HfMo2Se8 [P-3m1]
functional: HSE06+D3
electron band mass: 0.63 m_e

NbSn2Se6 [C2/m], on the lattice of NbSn2S6
functional: HSE06+D3(BJ)
calculated band gap: 0.00 eV

trigonal Hf3S2Se2Te2 [P3m1, trigonal]
functional: rev-vdW-DF2
atomic volume: 25.5 A^3/atom

kotulskite (palladium monotelluride)
functional: r2SCAN-L
density of states N(E) averaged over approximately E_F ± 0.2 eV: 0.555 states/eV per atom
mean Fermi velocity ⟨v_F⟩: 5.352 10⁵ m/s

tetragonal Ir-Ru-Ni-Al compound IrRuNi4Al6 [I4mm, tetragonal]
functional: PET-OMat-S (machine-learned potential)
remark: without LO-TO splitting
ω_max(Γ): 378 cm⁻¹

Mg4Pt2PdZn [R-3m]
functional: PET-OMat-S (machine-learned potential)
atomic volume: 16.3 A^3/atom

beta-acetonitrile (methyl cyanide), under an applied pressure of 6 GPa
functional: r2SCAN+D3(BJ)
direction-averaged hole mass m_h (harmonic mean): 1.191 m_e

tetragonal Ta-Ga compound Ta5Ga3 [I4/mcm, tetragonal], -0.8% equibiaxial strain in (110)
functional: r²SCAN
strain perpendicular to the (110) plane: 0.508 %

spinel titanium disulphide, shear strain of +2.25% between the [001] and [110] directions
functional: PBEsol
energy difference ΔE with respect to the unstrained lattice: 1.173 meV atom⁻¹
σ_shear: 0.914 GPa

BaPtGe2 [R-3m]
functional: MACE-MPA-0 (machine-learned potential)
atomic volume: 24.3 A^3/atom

trigonal BaTiRuO6 (barium titanium ruthenium oxide) [P-31m, trigonal], under an applied pressure of 4.5 GPa
functional: r²SCAN
density of states N(E) averaged over approximately E_F ± 0.4 eV: 0.694 states/eV per atom

monoclinic ordered Pb3Cd2Se2Te0.5S2.5 [Pm, monoclinic], uniaxially strained by -3% along [100]
functional: r²SCAN
calculated band gap: 0.55 eV

VRuFeIn [F-43m]
functional: PBEsol
bulk modulus B_0: 223 GPa

hexagonal ZrCo6P4 (zirconium cobalt phosphide) [P-6m2, hexagonal]
functional: SevenNet-0 (machine-learned potential)
formation enthalpy: -0.79 eV atom⁻¹

trigonal Ge3S2Te4 [P3m1, trigonal], under an applied pressure of 3 GPa
functional: rev-vdW-DF2
atomic volume: 23.2 A^3/atom

orthorhombic ScNiO3 (scandium nickel oxide) [Pnma, orthorhombic], ferromagnetic order
functional: TASK
maximum local spin moment: 0.904 μ_B

tetragonal Co-Au compound Co4Au5 [I4/mmm, tetragonal]
functional: SevenNet-0 (machine-learned potential)
atomic volume: 15.4 A^3/atom

tetragonal ordered Zn0.8Hg0.2Se0.2Te0.8 [I4mm, tetragonal]
functional: r2SCAN+rVV10
formation enthalpy: -0.26 eV atom⁻¹

monoclinic C12H14N4O2 [P21/c, monoclinic], under an applied pressure of 4.5 GPa
functional: rVV10
atomic volume: 7.4 A^3/atom
experiment: C12H14N4O2 (P21/c) at ambient pressure: volume 9.33 Å³/atom (288 K, diffraction)

Zr4AuHgC2 [P-6m2]
functional: WC
remark: doubtful: it includes the strain energy of another functional's geometry
formation enthalpy: -0.73 eV atom⁻¹

rhombohedral ordered Cd0.5Hg0.5Se [R-3m, rhombohedral]
functional: HSE06
remark: doubtful: it includes the strain energy of another functional's geometry
configurational energy (P4/mmm ordering taken as zero): 19.54 meV atom⁻¹

Ti8AgAuGa6 [I4/mmm]
functional: mBEEF
density of states N(E) averaged over approximately E_F ± 0.4 eV: 0.754 states/eV per atom

orthorhombic Co-Pt-Ni compound CoPt2Ni3 [Pmmm, orthorhombic], under an applied pressure of 4 GPa
functional: r²SCAN
density of states N(E) averaged over approximately E_F ± 0.2 eV: 0.959 states/eV per atom
spin polarisation in the vicinity of the Fermi level: -62.59 %
maximum local spin moment: 2.045 μ_B

trigonal Co-Pd-Au-In compound CoPdAu2In [P3m1, trigonal], uniaxially strained by -1% along [0001]
functional: PBEsol
calculated band gap: 0.00 eV

monoclinic ordered Sr0.5Ca0.5Si0.75Ge0.25N [Pm, monoclinic]
functional: r²SCAN
density of states N(E) averaged over approximately E_F ± 0.4 eV: 0.180 states/eV per atom

epsilon-InAu3, +2.25% equibiaxial strain in (001)
functional: PBEsol
density of states N(E) averaged over approximately E_F ± 0.2 eV: 0.328 states/eV per atom
half-trace of the in-plane stress tensor (compression negative): 2.121 GPa

TaRhNi4 [F-43m], -2% biaxial strain in the (111) plane
functional: r²SCAN
density of states N(E) averaged over approximately E_F ± 0.2 eV: 0.989 states/eV per atom
energy difference ΔE with respect to the unstrained lattice: 14.49 meV atom⁻¹
half-trace of the in-plane stress tensor (compression negative): -10.18 GPa

VCrB2 [Amm2]
functional: r²SCAN
density of states N(E) averaged over approximately E_F ± 0.2 eV: 0.522 states/eV per atom
mean Fermi velocity ⟨v_F⟩: 3.640 10⁵ m/s

tetragonal zirconium chloronitride (ZrNCl) [P4/nmm, tetragonal], same cell size and shape as UNCl
functional: r²SCAN
calculated smallest direct gap: 2.598 eV
experiment: unstrained ZrNCl (R-3m): smallest direct gap 3.4 eV (at an unstated temperature, by optical absorption)

orthorhombic ordered CdS0.5Te0.5 [Pmc21, orthorhombic]
functional: HSE06
calculated band gap: 1.50 eV

Cd5ZnSSe5 [P3m1], -1% biaxial strain in the (0001) plane
functional: SevenNet-0 (machine-learned potential)
atomic volume: 28.0 A^3/atom

tetragonal Na2GeMoN4 [I-4, tetragonal]
functional: PBEsol
minimum optical phonon frequency ω_min at the Γ point (imaginary modes negative): 127.4 cm⁻¹
mean clamped-ion dielectric constant: 5.650
n_avg (long-wavelength limit, mean over directions): 2.377